K2MgCr2O8·2H2O (P-1): theory against experiment

Density: calculated: r²SCAN+rVV10 2.71 g/cm³; r²SCAN 2.65 g/cm³ | expt.: 2.59 g/cm³ (triclinic)
Volume: calculated: r²SCAN+rVV10 11.93 Å³/atom; r²SCAN 12.23 Å³/atom | expt.: 12.42 Å³/atom (diffraction)